DFT results

DFT-PBEsol gives Ta5NbN6 (P-6) (+2.4% uniaxial strain along [11-20], other dimensions held) a density of states within about 0.4 eV of the Fermi level of 0.115 states/eV per atom, an energy relative to the unstrained cell of 10.23 meV/atom and a uniaxial stress, positive in tension of 12.35 GPa. EAM (force field) predicts that Fe7Co5Ni2 (No. 10) (-2% uniaxial strain along [001]) has a volume of 11 Å³/atom. r2SCAN+rVV10 predicts that ScB7N8 (Cm) (remark: doubtful) has a mean electron mass of 3.34 m_e. GW (G₀W₀@PBE) predicts that Al2B2N3As (No. 25) has a calculated smallest direct gap of 2.052 eV. PET-OMAD-S (machine-learned potential) gives HgZn2Se3 (No. 71) (at 7.5 GPa) a volume of 18 Å³/atom. DFT-r2SCAN predicts that SiGe7 (No. 8) (at 1 GPa) has a longest distance from Ge to its first shell of neighbours of 2.459 Å and a change in volume of -1.278 %. In the lab, SnCl2 (Pnma) shows a bulk modulus of 31 GPa. rVV10 gives SnCl2 (P-3m1) a bulk modulus of 20 GPa. DFT-r2SCAN predicts that Ca2ScNbO6 (No. 123) (remark: doubtful) has a hole mass (harmonic mean over directions) of 1.383 m_e. RPBE predicts that VGe3 (No. 223) (+2.4% uniaxial strain along [111]) has a calculated band gap of 0.0 eV. PET-MAD-S 1.6 (machine-learned potential) predicts that Zn2SeTe (No. 160) (-2% biaxial strain in the (0001) plane) has a lowest optical phonon at the zone centre (negative if imaginary) of 53.01 cm⁻¹. revPBE gives KTlAl2F8 (No. 65) a hole mass (harmonic mean over directions) of 1.512 m_e. HSE06@PBE predicts that spinel MgGa2O4 (No. 227) (-1% biaxial strain in the (001) plane) has a calculated smallest direct gap of 5.024 eV. r2SCAN+D3(BJ) gives InGa3Se4 (No. 8) (+1.6% biaxial strain in the (100) plane, other dimensions held) a mean electron mass of 0.13 m_e. Experiment gives VIr3 (Pm-3m) a volume of 13.83 Å³/atom (diffraction). CHGNet 0.3.0 (machine-learned potential) gives VIr3 (No. 139) a volume of 14 Å³/atom. DFT-r2SCAN predicts that Zn6AlBi (R-3m) has a calculated band gap of 0.0 eV. DFT-PBE predicts that KBiNb2O6 (Pmm2) has a density of 6.424 g/cm³, a mean distance to the nearest neighbour of 2.141 Å, a lattice constant a of 4.094 Å, a lattice constant b of 8.313 Å, a lattice constant c of 4.025 Å and a mean distance from the Nb site to its 6 nearest neighbours of 2.049 Å. DFT-PBEsol gives Ga3AlPAs3 (No. 8) (+1.6% biaxial strain in the (010) plane) a hole mass (harmonic mean over directions) of 0.127 m_e, an energy relative to the unstrained cell of 5.250 meV/atom and a mean in-plane stress, positive in tension of 2.445 GPa. GFN1-xTB (tight binding) gives InGa3AlP5 (No. 160) a volume of 23 Å³/atom. DFT (LDA) gives Tl2VCS (No. 187) (spins alternating (10-10) planes) a density of 8.934 g/cm³ and a mean distance to the nearest neighbour of 2.421 Å. Experiment gives Sn (I41/amd) a volume of 27.06 Å³/atom (298 K, diffraction). rSCAN gives Sn (I-43d) a volume of 28 Å³/atom. r2SCAN+D3(BJ) predicts that WMo3SeTe7 (No. 6) (+1.6% biaxial strain in the (001) plane) has a density of states within about 0.4 eV of the Fermi level of 0.316 states/eV per atom and a mean in-plane stress, positive in tension of 2.301 GPa. DFT-PBE predicts that TiWO5 (No. 6) has a mean distance from the Ti site to its 5 nearest neighbours of 1.952 Å. r2SCAN+rVV10 predicts that TaWMo2Si8 (Cmm2) (at 3 GPa) has a volume of 13 Å³/atom. DFT-PBEsol predicts that KSnI2Br (No. 123) has an energy of formation of -1.1 eV/atom.